compound  space group  system  theory  result  measured
(110)-oriented Au₄MnY surface  P4/mmm  5.0 Å film  PBEsol  net magnetic moment 0.72 μB per atom  -
Cd3Zn2SeTe4  Cm  -  Stillinger-Weber (force field)  volume 30.4 Å³ per atom  -
(001)-oriented PdSbF₆ surface  Fm3̄m  8.3 Å film  r2SCAN  mean distance to the nearest neighbour 1.957 Å; distance between the film's outermost nuclei 8.204 Å; shortest distance between two atoms 1.868 Å  -
(100)-oriented ZnNiPt₂ surface  I4/mmm  7.8 Å film  PBEsol+DMFT  theoretical band gap 0.00 eV  -
(001)-oriented Ge₅Si surface  C2/m  10.2 Å film, hydrogen-capped  HSE06  ionization potential 5.03 eV  -
Cu₃Sr₂O₅  Cmmm  -  r2SCAN  lattice constant a 3.907 Å; lattice constant b 19.37 Å; lattice constant c 3.474 Å  a = 3.929 Å (290 K, powder X-ray diffraction, on the paper's own axes)
TiPbO₃  P2₁/m  -  r²SCAN+D3(BJ)  volume 13.6 Å³ per atom  TiPbO3 (P4mm): volume = 12.62 Å³/atom (298 K, diffraction)
(110)-oriented Ag₂GeTe₃ surface  Cmc2₁  13.2 Å film  HSE06  theoretical band gap 1.20 eV  bulk Ag2GeTe3 (phase not stated): band gap = 0.25 eV (electrical)